PET-MAD-S 1.6 (machine-learned potential) gives monoclinic Tl<sub>2</sub>Cu<sub>2</sub>ZrS<sub>4</sub> in C2/m, no. 12 a mean atomic volume of 21.3 Å^3/atom.
MACE-MPA-0 (machine-learned potential) gives monoclinic FeCoNi<sub>4</sub> in Pm, no. 6 a mean atomic volume of 11.1 Å^3/atom.
r²SCAN gives trigonal Tl<sub>2</sub>LiMnH<sub>6</sub> in P-3m1, no. 164 a mean atomic volume of 12.9 Å^3/atom.
PBEsol predicts that tetragonal Cs<sub>2</sub>SnBr<sub>4</sub>I<sub>2</sub> in I4/mmm, no. 139 has a mean atomic volume of 37.9 Å^3/atom.
r²SCAN gives orthorhombic ordered Hf<sub>2.5</sub>Zr<sub>1.5</sub>InBi in Imm2, no. 44 a mean atomic volume of 22.5 Å^3/atom.
r²SCAN+D3(BJ) gives rhombohedral Y<sub>2</sub>SnC in R-3m, no. 166 a mean atomic volume of 22.2 Å^3/atom.
LDA gives hexagonal GeS in P6<sub>3</sub>mc, no. 186 a mean atomic volume of 20.4 Å^3/atom. Experimentally, GeS (Pnma) has a volume of 20.48 Å³/atom (diffraction).
r²SCAN gives monoclinic V<sub>5</sub>Pd<sub>7</sub> in C2/m, no. 12 a mean atomic volume of 14.0 Å^3/atom.
vdW-DF-cx predicts that Ba2ScTiO6 in Fm-3m (remark: doubtful) has a mean atomic volume of 13.5 Å^3/atom.
HSE06+D3(BJ) predicts that triclinic PtTeSeS<sub>3</sub> in P1, no. 1 has a mean atomic volume of 21.2 Å^3/atom.
rVV10 predicts that tetragonal ordered ZnTe<sub>0.25</sub>Se<sub>0.75</sub> in I4mm, no. 107 has a mean atomic volume of 24.5 Å^3/atom.
r²SCAN gives monoclinic Hf<sub>3</sub>Ta<sub>3</sub>W<sub>2</sub>C<sub>8</sub> in P2/m, no. 10 a mean atomic volume of 11.3 Å^3/atom.
SevenNet-0 (machine-learned potential) gives Sr2ScNbO6 in P21/c a mean atomic volume of 13.5 Å^3/atom.
PBEsol predicts that hexagonal HoFe₃B₂ in P6/mmm has a mean atomic volume of 10.7 Å^3/atom.
r²SCAN+D3(BJ) predicts that orthorhombic Rh<sub>4</sub>Pd in Immm, no. 71 has a mean atomic volume of 13.8 Å^3/atom.
BEEF-vdW gives monoclinic As<sub>4</sub>SeS<sub>3</sub>Br<sub>4</sub> in Cm, no. 8 a mean atomic volume of 30.0 Å^3/atom.